Computed values

DFT-PBEsol predicts that tetragonal AsFeO6Sr2 [I4/m] (treated as non-magnetic) has an energy relative to the ferromagnetic start of 1161 meV per Fe atom. DFT-PBEsol gives orthorhombic Al2As2GaP [Imm2] a volume of 22 Å³/atom. MEAM (force field) predicts that trigonal CoCu2 [P-3m1] (ε_biax = -3% in the (0001) plane) has an energy relative to the unstrained cell of 22.36 meV/atom and a mean in-plane stress, positive in tension of -11.07 GPa. DFT-r2SCAN predicts that tetragonal MoPt3Ti4 [P4/mmm] has a formation energy of -0.8 eV/atom. DFT-r2SCAN gives TiNi2Pd2Cu3 [P4mm] (on the lattice of MnNi2Pd2Cu3) a density of states within about 0.2 eV of the Fermi level of 0.288 states/eV per atom. PBEsol+D3(BJ) predicts that triclinic C32H30O8S2 [P-1] (under an applied pressure of 0.5 GPa) has a calculated smallest direct gap of 0.715 eV. LAK gives monoclinic Co7Ti3 [C2/m] a density of states within about 0.2 eV of the Fermi level of 0.743 states/eV per atom. DFT (LDA) gives hexagonal CaINSr [P63mc] an energy relative to the R-3m structure of -2.04 meV/atom. DFT-r2SCAN gives monoclinic Al2CoCu6Rh3 [Cm] a formation energy of -0.3 eV/atom. LDA (VWN) predicts that B1 CsF has a calculated band gap of 5.2 eV. When CsF (Fm-3m) is measured, the band gap is 9.9 eV. DFT-r2SCAN predicts that HfCr2In [P4/mmm] (remark: not the ground state) has a density of 9.580 g/cm³, a mean distance to the nearest neighbour of 2.818 Å, a lattice constant a of 4.581 Å, a lattice constant c of 3.281 Å and a mean distance from the Cr site to its 12 nearest neighbours of 2.958 Å. DFT-PBEsol predicts that cubic Fe7Re4RhSi4 [P-43m] has a volume of 12 Å³/atom.